Calculated properties

| compound | symmetry | system | measured | functional | remark | result |
|---|---|---|---|---|---|---|
| Ba2Zn | I4/mmm | (107) surface | - | r2SCAN+rVV10 | - | E_vac − EF 2.51 eV |
| Na2LuS2 | P-3m1 | - | - | r2SCAN+rVV10 | - | magnetic moment 0.00 Bohr magnetons per atom |
| Ca3LaO4 | Pm-3m | - | - | r2SCAN meta-GGA | - | heat of formation -3.08 eV/atom |
| YGaC | Cmcm | - | - | vdW-DF-cx | - | density ρ 6.01 g/cm³; formation energy ΔEcp relative to the most competing phases 102 meV atom⁻¹; electronic density of states at the Fermi level N(EF) 0.15 per eV per atom |
| TiW3 | Immm | (015) surface | - | r2SCAN meta-GGA | - | E_vac − EF 4.08 eV |
| Heusler Fe2TiGe | - | temperature: 600, doping: 21 | - | r2SCAN with spin-orbit coupling | - | conductivity mass for n-type doping of 10²¹ cm⁻³ at 600 K 2.56 m_0; power factor S²σ at optimal electron doping at 600 K for a relaxation time of 10 fs 69.6 μW/(cm K²); peak thermoelectric power factor (PF) for electrons along the most favorable axis at 600 K with a constant relaxation time of 10 fs 69.6 μW/(cm K²); m*_cond (p = 10²¹ cm⁻³, T = 600 K) 0.82 m_0; p-type power factor maximised over carrier concentration at 600 K for a 10 fs scattering time 20.6 μW/(cm K²); maximum p-type power factor along the best axis at 600 K (τ = 10 fs) 20.6 μW/(cm K²) |
| Cu2BeSiSe4 | Pc | - | - | r2SCAN meta-GGA | - | magnetic moment 0.00 Bohr magnetons per atom |
| K5MnZrNbO5F6 | P-421m | (111) surface | - | r2SCAN+U+rVV10 | - | surface energy σ 0.83 J m⁻² |
| Li2InGeO3N | Pmn21 | - | - | HSE06 hybrid DFT | - | computed lowest direct bandgap 2.78 eV; density ρ 4.72 g/cm³; formation energy ΔEcp relative to the most competing phases 93 meV atom⁻¹ |
| SnGeSeS | Pmc21 | - | - | strained cells' stresses (r2SCAN+rVV10) | - | longitudinal elastic stiffness given to AMSET 60 GPa |
| Pr2Sn2O7 | Fd-3m | - | - | HSE06 hybrid DFT | 4f levels left out | computed lowest direct bandgap 4.46 eV |
| MgBe2S3 | P3m1 | - | - | HSE06 hybrid DFT | - | magnetic moment 0.00 Bohr magnetons per atom |
| LiMgCoNiGe2 | P4mm | - | - | phonons alone in r2SCAN, at 300 K | - | electron MFP at 300 K from r²SCAN 5.0 nm |
| Ni3BeB2 | Fmm2 | - | - | r2SCAN meta-GGA | - | V/N 8.2 Å³ per atom |
| Ba3SnS | Pnma | - | - | r2SCAN meta-GGA | - | V/N 42.1 Å³ per atom |
| HgIn2Se2 | P-6m2 | start: r²SCAN | - | GW (G0W0@r2SCAN) | - | computed bandgap energy 1.63 eV |
| KGaBiSb3 | Pnma | - | - | r2SCAN+rVV10 | - | magnetic moment 0.00 Bohr magnetons per atom |
| Bi2O2Se | I4/mmm | - | - | r2SCAN with the gap of HSE06, with independent particles | - | optical constant k of the film at 248 nm 2.60; real part of the film's complex refractive index at 248 nm 2.96 |
| CsHgSbTe3 | P21/c | - | - | r2SCAN meta-GGA | - | magnetic moment 0.00 Bohr magnetons per atom |
| Li5Pd4Pt | R-3m | - | - | r2SCAN meta-GGA | - | V/N 13.7 Å³ per atom |
| Ba3YRuO6 | R-3c | - | - | r2SCAN meta-GGA | - | density ρ 6.51 g/cm³; formation energy ΔEcp relative to the most competing phases 19 meV atom⁻¹; cohesive energy per atom 5.79 eV/atom |
| InSe2 | C2/m | - | - | r2SCAN+rVV10 | - | density ρ 5.78 g/cm³; formation energy ΔEcp relative to the most competing phases 49 meV atom⁻¹; cohesive energy per atom 3.20 eV/atom |
| BaW6Br3Cl11 | R3 | - | - | HSE06 hybrid DFT | - | computed bandgap energy 4.37 eV |
| Pt2Si | Fm-3m | - | Pt2Si (I4/mmm): volume = 15.49 Å³/atom (diffraction) | DFT (PBEsol) | - | V/N 15.2 Å³ per atom |
| rock-salt LaN | Fm-3m | - | bulk modulus = 135.5 GPa (powder, high-pressure XRD) | r2SCAN meta-GGA | - | bulk modulus B 132 GPa |
| Ca2NiS | Cmcm | - | - | r2SCAN meta-GGA | - | heat of formation -1.21 eV/atom |
| YTiO3 | P21 | - | YTiO3 (orthorhombic perovskite (GdFeO3 type), Pnma): bulk modulus = 163 GPa (295 K, synchrotron powder XRD in diamond-anvil cell) | r2SCAN+U | - | bulk modulus B 146 GPa |
| Mn5Ti4O18 | C2/m | - | - | r2SCAN+U | - | heat of formation -2.45 eV/atom |
| Sr3Ca2ZrIr | P4/nmm | wavelength: 633, thickness: 10 | - | r2SCAN meta-GGA | - | mean absorption cross section per unit volume of a small sphere in water at wavelengths from 400 to 700 nm 43.5 μm² per μm³; mean absorption cross section per unit volume of a small sphere in water at wavelengths from 700 to 1350 nm 9.4 μm² per μm³; imaginary part of the interband dielectric function averaged over 800–2500 nm 25.8 |
| KCoMn2O6 | P-31m | (0001) face | - | r2SCAN+U | - | surface energy σ 0.44 J m⁻² |
| Ba2ZnS2F2 | P-4m2 | - | - | HSE06 hybrid DFT | - | computed lowest direct bandgap 3.32 eV; density ρ 4.81 g/cm³; formation energy ΔEcp relative to the most competing phases 66 meV atom⁻¹ |
| stishovite (SiO2) | - | carriers: electrons | - | PBEsol, with the gap widened to HSE06's | - | ε∞ (scissor-corrected to the HSE06 gap) 3.1; total (electronic + ionic) dielectric constant with the gap shifted to that of HSE06 10.2 |